Computed values

With DFT-HSE06, we obtain for Ba2GaNbO6 [Fm-3m] a lattice constant a of 8.043 Å, a density of 6.808 g/cm³, a mean distance to the nearest neighbour of 2.165 Å and a mean distance from Ba to its 12 nearest neighbours of 2.844 Å.
Calculations on MoWB [P4/nbm] (m/n superlattice, m = 2, n = 2) with PET-OMAD-S (machine-learned potential) yield a formation energy of -0.33 eV/atom.
Calculations on Ba3PtPd8 [R-3m] with PET-OMat-S (machine-learned potential) yield a volume of 21.1 Å³/atom.
Calculations on NbSeSH [R3m] (m/n superlattice, m = 1, n = 1) with SevenNet-0+D3(BJ) (machine-learned potential) yield a volume of 17.0 Å³/atom.
With MACE-MPA-0 (machine-learned potential), we obtain for CrTi2HfC2N2 [Cm] (m/n superlattice, m = 4, n = 4) a formation energy of -1.06 eV/atom.
With DFT-PBEsol, we obtain for CeGdNiZn3 [Pmm2] (1 + 1 superlattice) a density of 8.150 g/cm³, a mean distance to the nearest neighbour of 2.630 Å, a lattice constant a of 3.372 Å, a lattice constant b of 4.451 Å, a lattice constant c of 7.496 Å and a mean distance from Gd to its 14 nearest neighbours of 3.090 Å.
With AM05, we obtain for AlB2-type WB2 [P6/mmm] a calculated band gap of 0.00 eV. In experiments on WB2 (P63/mmc), the band gap is 0 eV (metallic, no gap).
Calculations on MnFeCo2Si2 [Pmc2_1] (m/n superlattice, m = 1, n = 1) with DFT-HSE06 yield a calculated band gap of 0.00 eV.